Simulation summary

At the MACE-MPA-0 (machine-learned potential) level, hexagonal Ti2AgPdGa2 (space group P-6m2) (under 12 GPa pressure) shows a V/N of 14.6 Å3/atom. According to DFT-r2SCAN, orthorhombic Na2AgAuF8 (space group Fmmm) has a V/N of 13.4 Å3/atom. At the DFT-r2SCAN level, alpha-tungstic oxide (space group P4/ncc) shows a V/N of 13.5 Å3/atom. In the lab, it shows a volume of 13.74 Å³/atom (diffraction). According to PET-OMat-S (machine-learned potential), tetragonal Ba2HfS2Te2 (space group I4/mmm) has a V/N of 31.8 Å3/atom. According to DFT-PBEsol, orthorhombic Pr2CoCu3B4 (space group C222) has a V/N of 12.4 Å3/atom. According to DFT-PBEsol, orthorhombic manganese monoxide (space group Cmc21) (remark: doubtful: it relaxed to a cell whose proportions differ from the given one's by over 8%) has a V/N of 12.0 Å3/atom. Experimentally, MnO (Fm-3m) has a volume of 10.97 Å³/atom (diffraction). According to GFN1-xTB (tight binding), tetragonal Ge3Si5 (space group P-4m2) (biaxial ε∥ = +3.6%, (110) plane) has a V/N of 23.6 Å3/atom. At the WC level, cubic HfNiCuIn (space group F-43m) shows a V/N of 15.3 Å3/atom. According to optB86b-vdW, trigonal Sn3Pt2S8Se2 (space group P3m1) has a V/N of 21.7 Å3/atom. According to GFN1-xTB (tight binding), cubic TiRh7 (space group Fm-3m) has a V/N of 14.2 Å3/atom. According to r²SCAN+D3(BJ), monoclinic Ti2HgCl4 (space group C2/m) (under 2 GPa pressure) has a V/N of 22.2 Å3/atom. At the PET-OMat-S (machine-learned potential) level, D022 TaNi3 (space group I4/mmm) (-1.2% biaxial strain in the (100) plane) shows a V/N of 12.2 Å3/atom. Measurements on unstrained TaNi3 (I4/mmm) find a volume of 12.26 Å³/atom (diffraction). At the PET-OMat-S (machine-learned potential) level, orthorhombic BeHgZnS3 (space group Imm2) shows a V/N of 20.0 Å3/atom. According to HSE06+D3(BJ), Sr3Bi2S4Te2 (space group R-3m) has a V/N of 27.8 Å3/atom. According to DFT (LDA), HgGaAsS (space group R3m) has a V/N of 23.3 Å3/atom. At the DFT-r2SCAN level, monoclinic Cs2Be2Br5Cl (space group Cm) shows a V/N of 33.2 Å3/atom.